Simulation summary

ZrCl4 (zirconium tetrachloride) [P2/c, no. 13], uniaxially strained by +2.4% along [100] by PBE+D3(BJ) => calculated smallest direct gap 3.583 eV
GeTe, sheet by LDA => calculated smallest direct gap 0.780 eV
Al2NP [P-6m2, no. 187] by PBE0 => calculated smallest direct gap 2.488 eV
HfZrO4 [P-4m2], +2.4% biaxial strain in the (100) plane by PBE => calculated smallest direct gap 4.299 eV
In3GaAs4 [P-43m, no. 215], uniaxially strained by +0.8% along [111] by HSE06 => calculated smallest direct gap 0.280 eV [experiment: unstrained In0.75Ga0.25As (alloy, F-43m): band gap = 0.57 eV (12 K, band-to-band photoluminescence peak)]
Na2BiVO6 [R3] by HSE06 => calculated smallest direct gap 2.287 eV
PbHgTe2 [P3m1, no. 156] by SCAN => calculated smallest direct gap 0.445 eV
sodium sulfate-V by WC => calculated smallest direct gap 5.511 eV